{"compound": "monoclinic CrFeB8 (chromium iron boride)", "space_group": "P2/m, No. 10", "method": "PBEsol", "lattice parameter a [Å]": 4.575, "lattice constant b [Å]": 2.923, "unit-cell parameter c [Å]": 5.345, "ρ [g/cm^3]": 4.514, "average nearest-neighbour interatomic distance [Å]": 1.772, "angle between the a and c axes of the conventional cell [°]": 90.30}
{"compound": "Mo3Se5S", "system": "sheet", "method": "PBE", "lattice parameter a [Å]": 5.705, "average nearest-neighbour interatomic distance [Å]": 2.483, "thickness excluding van der Waals radii [Å]": 3.390}
{"compound": "tetragonal NaNbO2S", "space_group": "P4/mmm, No. 123", "system": "pressurized to 20 GPa", "method": "PBEsol", "lattice parameter a [Å]": 3.796, "unit-cell parameter c [Å]": 4.718, "ρ [g/cm^3]": 4.394, "average nearest-neighbour interatomic distance [Å]": 2.148, "shortest Na–neighbor distance in the first coordination shell [Å]": 2.684, "longest Na bond length in the first coordination shell [Å]": 2.684}
{"compound": "trigonal BrNbSb", "space_group": "P3m1, No. 156", "system": "ε_biax = -0.5% in the (0001) plane", "method": "PBE+D3(BJ)", "lattice parameter a [Å]": 3.227, "unit-cell parameter c [Å]": 7.610, "ρ [g/cm^3]": 7.127, "average nearest-neighbour interatomic distance [Å]": 2.741, "shortest Sb–neighbor distance in the first coordination shell [Å]": 2.966, "longest Sb bond length in the first coordination shell [Å]": 3.227}
{"compound": "ZrMo3Te8", "space_group": "Pm", "system": "+2.4% uniaxial strain along [001]", "method": "rVV10", "lattice parameter a [Å]": 6.616, "lattice constant b [Å]": 3.564, "unit-cell parameter c [Å]": 14.07, "ρ [g/cm^3]": 7.025, "average nearest-neighbour interatomic distance [Å]": 2.808, "shortest Mo–neighbor distance in the first coordination shell [Å]": 2.742}
{"compound": "monoclinic Cd3MnFeO5 (cadmium manganese iron oxide)", "space_group": "Cm, No. 8", "method": "PBE+U", "lattice parameter a [Å]": 10.31, "lattice constant b [Å]": 4.686, "unit-cell parameter c [Å]": 7.308, "angle between the a and c axes of the conventional cell [°]": 134.2}
{"compound": "FePt", "space_group": "Pm-3m", "method": "PBEsol", "remark": "not the ground state", "lattice parameter a [Å]": 3.020, "ρ [g/cm^3]": 15.12, "average nearest-neighbour interatomic distance [Å]": 2.616, "shortest interatomic distance involving Pt [Å]": 2.616, "observed": "FePt (tetraferroplatinum, P4/mmm): density = 15.07 g/cm³"}
{"compound": "rhombohedral bismuth scandate", "space_group": "R3c, No. 161", "method": "PBEsol", "lattice parameter a [Å]": 5.709, "unit-cell parameter c [Å]": 14.30, "ρ [g/cm^3]": 7.453, "average nearest-neighbour interatomic distance [Å]": 2.105}
{"compound": "HfZr3Nb2N6", "space_group": "P3m1", "method": "PBEsol", "lattice parameter a [Å]": 3.179, "unit-cell parameter c [Å]": 15.47, "ρ [g/cm^3]": 8.855, "average nearest-neighbour interatomic distance [Å]": 2.233}
{"compound": "orthorhombic Ta-W-Mo compound TaWMo", "space_group": "Fmm2, No. 42", "system": "ε_biax = -3% in the (001) plane", "method": "PBE", "lattice parameter a [Å]": 3.115, "lattice constant b [Å]": 4.451, "unit-cell parameter c [Å]": 13.95, "ρ [g/cm^3]": 15.83, "average nearest-neighbour interatomic distance [Å]": 2.716, "shortest W–neighbor distance in the first coordination shell [Å]": 2.716}
{"compound": "trigonal SnSi3 (tin silicide)", "space_group": "P3m1, No. 156", "system": "pressurized to 6 GPa", "method": "r2SCAN", "lattice parameter a [Å]": 3.906, "unit-cell parameter c [Å]": 26.34, "ρ [g/cm^3]": 3.874, "average nearest-neighbour interatomic distance [Å]": 2.382, "shortest Sn–neighbor distance in the first coordination shell [Å]": 2.471, "longest Sn bond length in the first coordination shell [Å]": 2.669}
{"compound": "FeB-type lanthanum monosilicide", "system": "pressurized to 3 GPa", "method": "PBEsol", "lattice parameter a [Å]": 8.252, "lattice constant b [Å]": 3.908, "unit-cell parameter c [Å]": 5.915, "ρ [g/cm^3]": 5.815, "average nearest-neighbour interatomic distance [Å]": 2.767, "shortest La–neighbor distance in the first coordination shell [Å]": 3.075, "observed": "LaSi (Pnma): a = 8.38, b = 3.99, c = 6.02 Å (diffraction, on the paper's own axes); LaSi (Pnma) at ambient pressure: density = 5.43 g/cm³ (X-ray)"}